r2SCAN predicts that orthorhombic TaMo5 in Cmmm, No. 65 (at a pressure of 10 GPa) has a density of electronic states g(E) within roughly 0.2 eV on either side of the Fermi level of 0.462 states/eV per atom. rigid-ion Morse (force field) gives triclinic tin dioxide in P1, No. 1 a cell volume per atom of 32.0 Å^3/atom. Measurements on SnO2 (P42/mnm) find a volume of 11.91 Å³/atom (diffraction). LDA predicts that trigonal YPd2AlGa2 in P-3m1, No. 164 (in the YPd2ZnGa2 lattice) has a computed band gap of 0.00 eV. PBEsol predicts that orthorhombic Ti6CdCu2 in Fmmm, No. 69 has an isotropic aggregate VS of 2.654 km s⁻¹ and a Debye temperature from elastic wave velocities of 353.9 K. PBEsol gives rhombohedral BaSrPdGa in R3m, No. 160 a compression modulus of 20 GPa. PET-MAD-S 1.6 (machine-learned potential) predicts that orthorhombic MoWGe4 in Cmmm, No. 65 has a cell volume per atom of 15.0 Å^3/atom. r2SCAN gives tetragonal ZrVGa in P4/nmm, No. 129 a calculated density of 6.824 g/cm^3, an average nearest-neighbour interatomic distance of 2.670 Å, an a of 3.741 Å, a c lattice constant of 7.367 Å and an avg. NN distance at the Ga site (9 neighbors) of 2.715 Å. PBEsol gives SrMg2CuGa in I4mm an out-of-plane (c-axis) ρλ product of 11.62 10⁻¹⁶ Ω m².